{"formula": "ZrHf3C4", "sg": "R-3m", "case": "-2.25% uniaxial strain along [0001], other dimensions held", "xc": "AM05", "density of states N(E) averaged over approximately EF ± 0.2 eV [states/eV per atom]": 0.142}
{"formula": "1T-tantalum(IV) sulfide", "xc": "r²SCAN+rVV10", "density of states N(E) averaged over approximately EF ± 0.2 eV [states/eV per atom]": 0.494, "average vF [10⁵ m/s]": 5.399}
{"formula": "VHf4CN4", "sg": "R3m", "xc": "LDA", "density of states N(E) averaged over approximately EF ± 0.2 eV [states/eV per atom]": 0.420, "largest local spin magnetic moment μ_spin [μ_B]": 0.001}
{"formula": "Th2SbPTe2", "sg": "P-4m2", "xc": "PBEsol", "density of states N(E) averaged over approximately EF ± 0.2 eV [states/eV per atom]": 0.409}
{"formula": "WAg", "sg": "Cmmm", "xc": "PBEsol+SOC", "remark": "doubtful", "density of states N(E) averaged over approximately EF ± 0.2 eV [states/eV per atom]": 0.638, "average vF [10⁵ m/s]": 5.379}
{"formula": "η2-CuAl", "sg": "C2/m", "case": "+4.5% uniaxial strain along [001]", "xc": "r²SCAN", "density of states N(E) averaged over approximately EF ± 0.2 eV [states/eV per atom]": 0.203, "E(ε) − E(0) [meV per atom]": 13.72, "uniaxial stress (+ tensile, − compressive) [GPa]": 7.079}
{"formula": "A15 OsMo3", "xc": "r²SCAN", "density of states N(E) averaged over approximately EF ± 0.2 eV [states/eV per atom]": 0.966}
{"formula": "InNiCuAg", "sg": "F-43m", "xc": "LDA", "density of states N(E) averaged over approximately EF ± 0.2 eV [states/eV per atom]": 0.411, "average vF [10⁵ m/s]": 8.562}
{"formula": "InBNAs", "sg": "R3m", "xc": "SCAN", "density of states N(E) averaged over approximately EF ± 0.2 eV [states/eV per atom]": 0.023}
{"formula": "B2 RuSc", "sg": "Pm-3m", "xc": "r²SCAN", "density of states N(E) averaged over approximately EF ± 0.2 eV [states/eV per atom]": 0.825, "average vF [10⁵ m/s]": 5.654, "shear modulus (VRH average) [GPa]": 58.43, "isotropic Young's modulus in the Voigt–Reuss–Hill (VRH) scheme [GPa]": 155.3, "c11 [GPa]": 266.4, "c12 [GPa]": 93.99, "measured": "Young's modulus 155 GPa (B2)"}
{"formula": "Au4Li", "sg": "R-3m", "case": "-1.5% biaxial strain in the (0001) plane, other dimensions held", "xc": "PBEsol", "density of states N(E) averaged over approximately EF ± 0.2 eV [states/eV per atom]": 0.274}
{"formula": "NiPtFeTa", "sg": "P4mm", "xc": "PBE", "density of states N(E) averaged over approximately EF ± 0.2 eV [states/eV per atom]": 0.950, "average vF [10⁵ m/s]": 3.166, "spin polarization near the Fermi level [%]": -48.10, "largest local spin magnetic moment μ_spin [μ_B]": 2.943}
{"formula": "SbNbH8", "sg": "Cmmm", "xc": "optB88-vdW", "density of states N(E) averaged over approximately EF ± 0.2 eV [states/eV per atom]": 0.366}
{"formula": "Ti3NbSi4", "sg": "Pmmm", "case": "+2.4% biaxial strain in the (001) plane", "xc": "PBE", "density of states N(E) averaged over approximately EF ± 0.2 eV [states/eV per atom]": 0.611}
{"formula": "NbTi2CN2", "sg": "P3m1", "xc": "PBE", "density of states N(E) averaged over approximately EF ± 0.2 eV [states/eV per atom]": 0.376}
{"formula": "YInN2", "sg": "P4/mmm", "xc": "LDA (VWN)", "remark": "doubtful", "density of states N(E) averaged over approximately EF ± 0.2 eV [states/eV per atom]": 0.048}
{"formula": "Si4CGe3", "sg": "Amm2", "case": "+1.6% uniaxial strain along [010]", "xc": "rVV10", "remark": "doubtful", "density of states N(E) averaged over approximately EF ± 0.2 eV [states/eV per atom]": 0.126}
{"formula": "MoWN3F3", "sg": "Cm", "case": "+1.2% biaxial strain in the (100) plane", "xc": "PW91", "density of states N(E) averaged over approximately EF ± 0.2 eV [states/eV per atom]": 0.391}
{"formula": "indium monosulfide", "sg": "Fm-3m", "xc": "r²SCAN+D3(BJ)", "density of states N(E) averaged over approximately EF ± 0.2 eV [states/eV per atom]": 0.464, "average vF [10⁵ m/s]": 7.991}
{"formula": "CoRh", "sg": "R-3m", "xc": "PBE", "density of states N(E) averaged over approximately EF ± 0.2 eV [states/eV per atom]": 1.488, "average vF [10⁵ m/s]": 3.473, "spin polarization near the Fermi level [%]": -32.93, "largest local spin magnetic moment μ_spin [μ_B]": 1.876}
{"formula": "KGeAsCl2", "sg": "P-6m2", "case": "at 4.5 GPa", "xc": "LAK", "density of states N(E) averaged over approximately EF ± 0.2 eV [states/eV per atom]": 0.781}
{"formula": "rutile NbO2", "sg": "P42/mnm", "xc": "r²SCAN", "density of states N(E) averaged over approximately EF ± 0.2 eV [states/eV per atom]": 0.462}
{"formula": "silicon carbide", "sg": "P63/mmc", "xc": "PW91", "density of states N(E) averaged over approximately EF ± 0.2 eV [states/eV per atom]": 0.127, "relative energy vs. the P63mc polymorph [meV per atom]": 830.0}
{"formula": "In2BSb3", "sg": "Imm2", "xc": "LDA (VWN)", "density of states N(E) averaged over approximately EF ± 0.2 eV [states/eV per atom]": 0.076}
{"formula": "Al3Ni2", "sg": "P-3m1", "case": "on the lattice of Pt2Al3", "xc": "PBEsol", "density of states N(E) averaged over approximately EF ± 0.2 eV [states/eV per atom]": 0.295}
{"formula": "Bi3AlSc2", "sg": "P-6m2", "xc": "PBE", "density of states N(E) averaged over approximately EF ± 0.2 eV [states/eV per atom]": 0.395}
{"formula": "Ir2LaSi2", "sg": "P4/nmm", "xc": "r²SCAN", "remark": "doubtful", "density of states N(E) averaged over approximately EF ± 0.2 eV [states/eV per atom]": 0.556}
{"formula": "stannite copper manganese tin sulfide", "sg": "I-42m", "xc": "r²SCAN", "density of states N(E) averaged over approximately EF ± 0.2 eV [states/eV per atom]": 0.034, "spin polarization near the Fermi level [%]": 17.45, "largest local spin magnetic moment μ_spin [μ_B]": 4.195, "measured": "ordered moment 4.28 μB (single crystal, for Mn, 2 K, single-crystal neutron diffraction)"}
{"formula": "gamma′-Co3Nb", "xc": "RPBE", "density of states N(E) averaged over approximately EF ± 0.2 eV [states/eV per atom]": 1.108, "average vF [10⁵ m/s]": 2.406}
{"formula": "TiTaC2", "sg": "R-3m", "xc": "PBE", "density of states N(E) averaged over approximately EF ± 0.2 eV [states/eV per atom]": 0.303, "average vF [10⁵ m/s]": 6.624}
{"formula": "WTi", "sg": "Cmmm", "xc": "PBE", "density of states N(E) averaged over approximately EF ± 0.2 eV [states/eV per atom]": 1.406, "average vF [10⁵ m/s]": 4.020}
{"formula": "PtHfS2Te2", "case": "2D form, +1.5% uniaxial strain along a shortest lattice vector", "xc": "PBE", "remark": "doubtful", "density of states N(E) averaged over approximately EF ± 0.2 eV [states/eV per atom]": 0.295}